Simulation summary

Calculations on a substitutional Zr impurity at the Sc site in ScTaCr4 [F-43m] (1 in 4) with mBEEF yield an energy of substitution of -0.43 eV. With HISS, we obtain for the (010) surface of InCu3O2 [Cmce] (11.0 Å film) (remark: doubtful: it includes the strain energy of another functional's geometry) a surface formation energy of 0.13 J m⁻². Calculations on half-Heusler HoPdBi with PBEsol+U yield a magnetic moment of 1.14 Bohr magnetons per atom. Calculations on a nanosheet of rhombohedral chromic chloride (1 layer) with rev-vdW-DF2 yield an ionisation energy of 6.77 eV. With LDA, we obtain for a nanosheet of antimony tritelluride [P-3m1] (1 layer) an ionisation energy of 5.20 eV. With vdW-DF3-opt1, we obtain for a neutral Cd monovacancy (site 2 of 2) in ordered Cd0.4Hg0.2Zn0.4S [Cm] (30-atom cell) a theoretical width of the largest electronic gap close to E_F of 0.949 eV and a theoretical E_gap (HOMO-LUMO) of 0.000 eV. Calculations on a substitutional As impurity at the O site (site 6 of 7) in Zn2SeMoO7 [P2_1] (1 in 28) with LDA (remark: doubtful: it includes the strain energy of another functional's geometry) yield an energy of substitution of 6.40 eV. With LDA, we obtain for a substitutional As impurity at the N site in Ga4Al2N3P3 [R3] (1 in 6) (remark: doubtful: it includes the strain energy of another functional's geometry) an energy of substitution of 0.29 eV. With PET-OMAD-S (machine-learned potential), we obtain for La4Pt3Pb [Pmm2] a volume of 26.5 Å^3/atom. Calculations on Y substituting for Au in Au [Im-3m] (1 in 32) with r2SCAN+SOC yield an electronic DOS in a window of about ±0.4 eV centered on the Fermi energy of 0.271 states/eV per atom. With HSE06, we obtain for neutral antisite Ag on the In sublattice in Mg9AgIn2 [P4/mmm] (48-atom cell) an electronic DOS in a window of about ±0.4 eV centered on the Fermi energy of 0.364 states/eV per atom. With vdW-DF3-opt1, we obtain for a neutral interstitial H atom in CaAu6Zn6 [P6/mmm] (39-atom cell) an electronic DOS in a window of about ±0.4 eV centered on the Fermi energy of 0.305 states/eV per atom. Calculations on a neutral Ti monovacancy (next to 10 Al and 2 Ti) in Ti2PtAl3 [Imma] (24-atom cell) with r²SCAN yield an electronic DOS in a window of about ±0.4 eV centered on the Fermi energy of 0.589 states/eV per atom. Calculations on Sr2Cu3AuSn4 [P1] with PBEsol yield a theoretical energy gap of 0.00 eV. Calculations on Ni2CuAgSn2 [Amm2] with SG4 yield an electronic DOS in a window of about ±0.4 eV centered on the Fermi energy of 0.515 states/eV per atom. With PBEsol, we obtain for a substitutional Co impurity at the Al site (6-fold site) in Pt2Al3 [P-3m1] (1 in 18) an energy of substitution of 2.40 eV. With PBEsol, we obtain for a Sc5Rh4Sn(110) slab [P4/mmm] (6.7 Å film) a surface formation energy of 1.61 J m⁻². Calculations on a substitutional Cr impurity at the In site in CuAu-ordered copper indium disulfide [P-4m2] (1 in 8) with HSE06 yield a theoretical width of the largest electronic gap close to E_F of 0.611 eV, a theoretical E_gap (HOMO-LUMO) of 0.611 eV, a total spin magnetic moment of the cell of 3 Bohr magnetons and a maximum atom-resolved spin moment of 3.173 Bohr magnetons. When undoped CuInS2 (chalcopyrite, I-42d) is measured, the band gap is 1.53 eV (300 K). Calculations on zinc silicon diphosphide [C2] with r²SCAN yield a bulk modulus of 95 GPa. Experiment gives ZnSiP2 (I-42d) a bulk modulus of 97.5 GPa (powder). With PBEsol, we obtain for a NbWMo4(100) slab [Cmm2] (6.3 Å film) a surface formation energy of 3.64 J m⁻². With r2SCAN+SOC, we obtain for the (110) surface of Hf3Ru2Pd [P4/mmm] (9.0 Å film) a theoretical energy gap of 0.00 eV. With r²SCAN, we obtain for an Y2OS2(001) slab [P2_1/c] (13.4 Å film) an electron affinity of 3.37 eV. With r²SCAN, we obtain for a substitutional Li impurity at the Rh site in Cr3Si-type Nb3Rh (1 in 8) an a-axis lattice constant of 5.148 Å, an average bond length at the dopant site (12 nearest neighbors) of 2.885 Å and a relative change in mean atomic volume of -0.038 %. With SOGGA, we obtain for Nb substituting for Hf in MgHfPt2Bi2 [Fdd2] (1 in 4) a theoretical E_gap (HOMO-LUMO) of 0.000 eV.